{"compound": "WMo3Zr2O16", "space_group": "P1", "method": "r²SCAN", "V/N [Å^3/atom]": 13}
{"compound": "Ga2Al2P3Sb", "space_group": "Cm", "method": "GGA-PBEsol", "harmonic mean of the directional hole effective masses [m_0]": 0.221, "shear modulus (VRH average) [GPa]": 42.67, "aggregate Young's modulus Y (VRH) [GPa]": 107.7, "polycrystalline Poisson's ratio ν (Hill average)": 0.262, "empirically estimated Vickers hardness [GPa]": 6.443}
{"compound": "tetragonal SrSi2", "method": "PET-MAD-S 1.6 (machine-learned potential)", "E_form [eV atom⁻¹]": -0.4, "observed": "formation enthalpy -120.9 kJ/mol (298 K, Knudsen effusion mass spectrometry and weight loss)"}
{"compound": "MoWNb2", "space_group": "Fm-3m", "method": "DFT-LDA", "V/N [Å^3/atom]": 16}
{"compound": "AlPd2Mn", "space_group": "I4/mmm", "system": "constrained to the MnPd2Ga lattice", "method": "PBEsol+DMFT", "max. long-lived d moment (PM state) [Bohr magnetons]": 3.769, "largest unscreened (instantaneous) d-shell local moment [Bohr magnetons]": 3.876}
{"compound": "InTeBr", "space_group": "C2/m", "method": "rev-vdW-DF2", "harmonic mean of the directional hole effective masses [m_0]": 0.692}
{"compound": "HfRb4Te4", "space_group": "I-42m", "method": "SevenNet-0+D3(BJ) (machine-learned potential)", "lowest optical-branch frequency at the BZ center (negative for an imaginary mode) [cm⁻¹]": 15.72}
{"compound": "Sr4CaO5", "space_group": "I4/m", "method": "B1WC", "calculated band-gap energy [eV]": 4.7}
{"compound": "V2PbO6", "space_group": "Pmma", "method": "r²SCAN", "harmonic mean of the directional hole effective masses [m_0]": 1.423}
{"compound": "MnBeTe2", "space_group": "I-42d", "method": "WC", "remark": "not the ground state", "net magnetic moment μ [Bohr magnetons per atom]": 1.2}
{"compound": "Ru2Pt2GeSi3", "space_group": "Pm", "method": "MACE-MPA-0 (machine-learned potential)", "remark": "without LO-TO splitting", "top zone-centre optical mode [cm⁻¹]": 365}
{"compound": "Bi4Pt4Zr2Hf", "space_group": "I-42m", "method": "mBEEF", "calculated smallest valence-to-conduction band gap at the same k-point [eV]": 0.598}
{"compound": "LaZn2Si2", "space_group": "P4/mmm", "method": "r²SCAN", "density of states within about 0.2 eV of the Fermi energy [states/eV per atom]": 0.292}
{"compound": "W2V5", "space_group": "R-3m", "system": "constrained to the Ta5W2 lattice", "method": "HSE", "density of states within about 0.2 eV of the Fermi energy [states/eV per atom]": 0.891}
{"compound": "InAlS2", "space_group": "Pnma", "method": "r2SCAN+rVV10", "V/N [Å^3/atom]": 24}
{"compound": "NiSbSn", "space_group": "R-3m", "method": "PET-OMat-S (machine-learned potential)", "remark": "without LO-TO splitting", "top zone-centre optical mode [cm⁻¹]": 144}